Simulation summary

Ba4SeTe3 [Cmmm]
functional: LAK
atomic volume: 43.7 Å³/atom

monoclinic hafnium nitride Hf3N4 [C2/m]
functional: r2SCAN
atomic volume: 13.1 Å³/atom
measured: Hf3N4 (I-43d): volume 10.75 Å³/atom (diffraction)

tetragonal barium strontium aluminum oxide BaSr2AlO [P4/mmm]
functional: HSE06
atomic volume: 29.3 Å³/atom

PdTl2Br5Cl [I4mm]
functional: PBEsol
atomic volume: 28.0 Å³/atom

orthorhombic copper oxide Cu2O3 [Fdd2]
functional: r2SCAN+D3(BJ)
remark: doubtful: it relaxed to a cell whose proportions differ from the given one's by over 8%
atomic volume: 9.6 Å³/atom

tetragonal Ni5SiS2 [I4/mmm]
functional: r2SCAN+D3(BJ)
atomic volume: 12.8 Å³/atom

orthorhombic Sr3GeO [Imma]
functional: HSE06
atomic volume: 25.8 Å³/atom
measured: Sr3GeO (Pnma): volume 25.73 Å³/atom (diffraction)

hexagonal Zr-Ta compound ZrTa2 [P6_3/mmc]
functional: PBEsol
atomic volume: 19.5 Å³/atom

monoclinic Pb4CdTe2Se3 [Cm]
functional: PBEsol
atomic volume: 29.0 Å³/atom

monoclinic CuNCO [P2_1/m]
functional: SevenNet-l3i5+D3(BJ) (machine-learned potential)
atomic volume: 13.0 Å³/atom

rhombohedral ordered AlP0.4Sb0.6 [R3m]
functional: HSE06
atomic volume: 25.6 Å³/atom

trigonal lithium chromium selenide LiCrSe2 [P-3m1]
functional: SevenNet-0 (machine-learned potential)
atomic volume: 18.8 Å³/atom

monoclinic Ag2HgSiSeTe3 [Cm]
functional: r2SCAN
atomic volume: 30.1 Å³/atom

CaRuSn [P4/nmm]
functional: PET-OMAD-S (machine-learned potential)
atomic volume: 23.0 Å³/atom

tetragonal Pt-Zn-Ga compound Pt4Zn3Ga [I4/mmm]
functional: r2SCAN
atomic volume: 14.3 Å³/atom

Ca3Al2Si2 [Immm]
functional: r2SCAN+rVV10
atomic volume: 24.3 Å³/atom
measured: volume 23.85 Å³/atom (diffraction)

Pb2Sn2Se3Te [Amm2]
functional: r2SCAN+rVV10
atomic volume: 28.6 Å³/atom

triclinic MgPb3TeS2Se [P1]
functional: PBEsol
atomic volume: 26.4 Å³/atom

monoclinic In3Se2S2 [C2/m]
functional: PBEsol
atomic volume: 23.3 Å³/atom

MgZnSiGeP4 [I-4]
functional: r2SCAN
atomic volume: 20.5 Å³/atom

triclinic zinc indium gallium germanide Zn4In4GaGe3 [P1]
functional: HSE06
atomic volume: 20.5 Å³/atom

monoclinic Cd8TeSe4S3 [Cm]
functional: r2SCAN
atomic volume: 28.3 Å³/atom

monoclinic Au-Ag-Pd-In compound AuAgPd2In [Cm]
functional: MACE-MPA-0 (machine-learned potential)
atomic volume: 17.8 Å³/atom

orthorhombic scandium niobium oxide ScNbO4 [Pnc2]
functional: r2SCAN
atomic volume: 11.7 Å³/atom

tetragonal Ir-Pd-Zn compound IrPd3Zn4 [P4/mmm]
functional: PBEsol
atomic volume: 13.6 Å³/atom

tetragonal rubidium gold bromide Rb2AuBr4 [P4/mmm]
functional: PET-OMAD-S (machine-learned potential)
atomic volume: 36.1 Å³/atom

monoclinic calcium magnesium selenide CaMg5Se6 [C2/m]
functional: PBEsol
atomic volume: 21.1 Å³/atom

orthorhombic CsK2I2Br [Cmmm]
functional: HSE06
atomic volume: 48.7 Å³/atom

hexagonal CdTe
functional: r2SCAN
atomic volume: 35.3 Å³/atom
measured: CdTe (F-43m): volume 34.01 Å³/atom (diffraction)

orthorhombic calcium tantalum nitride Ca3TaN3 [Cmcm]
functional: r2SCAN
atomic volume: 17.1 Å³/atom

La2AgP2O [C2/m]
functional: PBEsol
atomic volume: 20.4 Å³/atom

orthorhombic Cu-In-Sn compound Cu2InSn [Pmmn]
functional: PBEsol
atomic volume: 18.1 Å³/atom